Computed values

r2SCAN meta-GGA run on LiY2CuTe4 (R3m) finished: ΔEf = -1.29 eV/atom
r2SCAN meta-GGA run on Ba2TbVO6 (Fm-3m) finished: ΔEf = -3.21 eV/atom
r2SCAN meta-GGA run on RbCu₃Br₄ (No. 3) finished: ΔEf = -0.76 eV/atom
r2SCAN meta-GGA run on ZnZr(BO₃)₂ (No. 148) finished: ΔEf = -2.73 eV/atom
DFT (PBEsol) run on Th2OsN4 (I4/mmm) finished: ΔEf = -1.13 eV/atom
r2SCAN+rVV10 run on MgSO₃·5H₂O (No. 8) finished: ΔEf = -1.31 eV/atom
r2SCAN meta-GGA run on Co₅S₆ (No. 148) finished: ΔEf = -0.44 eV/atom
r2SCAN meta-GGA run on Na₂Fe₅O₉ (No. 164) finished: ΔEf = -1.62 eV/atom
DFT (PBE) run on Ta3Rh4Al (P4/mmm) finished: ΔEf = -0.64 eV/atom
r2SCAN+rVV10 run on KYZrS₄ (No. 51) finished: ΔEf = -2.03 eV/atom
r2SCAN meta-GGA run on La₈I₄Br₃ (No. 187) finished: ΔEf = -1.22 eV/atom
r2SCAN meta-GGA run on U2Rh3Si5 (Ibam) finished: ΔEf = -0.84 eV/atom
HSEsol run on KCaAs (P4/nmm) finished: ΔEf = -0.95 eV/atom
r2SCAN meta-GGA run on YMgSi (No. 139) finished: ΔEf = -0.62 eV/atom
r2SCAN+D4 run on (SeS₇)₂(I₂) (No. 2) finished: ΔEf = 0.02 eV/atom
r2SCAN meta-GGA run on KCr₅Se₈ (No. 10) finished: ΔEf = -0.93 eV/atom
r2SCAN+U run on FeScIrO₆ (No. 143) finished: ΔEf = -1.85 eV/atom
r2SCAN meta-GGA run on MgTi₃C₂ (No. 194) finished: ΔEf = -0.72 eV/atom
r2SCAN meta-GGA run on Ba₂Si (No. 62) finished: ΔEf = -0.45 eV/atom; vs experiment: formation enthalpy -107 kJ/mol (powder, Knudsen effusion vapour pressures)
r2SCAN meta-GGA run on ThIrSb (No. 216) finished: ΔEf = -1.05 eV/atom
r2SCAN meta-GGA run on LuCmO₃ (No. 148) finished: ΔEf = -3.63 eV/atom
r2SCAN+U run on Cr₂VO₇ (No. 4) finished: ΔEf = -2.01 eV/atom
r2SCAN meta-GGA run on MgZn2-type ThMn₂ finished: ΔEf = -0.02 eV/atom
r2SCAN+rVV10 run on TlAs₂O₆ (No. 162) finished: ΔEf = -1.30 eV/atom
r2SCAN+rVV10 run on Ho(OH)₃ (No. 44) finished: ΔEf = -2.04 eV/atom
r2SCAN+U+rVV10 run on MnWI₅ (No. 12) finished: ΔEf = -0.45 eV/atom
DFT (PBE) run on ZrTa₇WS (No. 129), spin-paired calculation finished: ΔEf = -0.29 eV/atom
r2SCAN meta-GGA run on La₃SiBi₂ (No. 12) finished: ΔEf = -1.00 eV/atom
DFT (PBE) run on double perovskite Ba₂SmIrO₆ finished: ΔEf = -2.31 eV/atom
r2SCAN meta-GGA run on OsAl₂ (No. 180) finished: ΔEf = -0.61 eV/atom
r2SCAN meta-GGA run on Ca2MgZn3 (P4132) finished: ΔEf = -0.23 eV/atom
r2SCAN+rVV10 run on Be4As2Te (I-4m2) finished: ΔEf = -0.23 eV/atom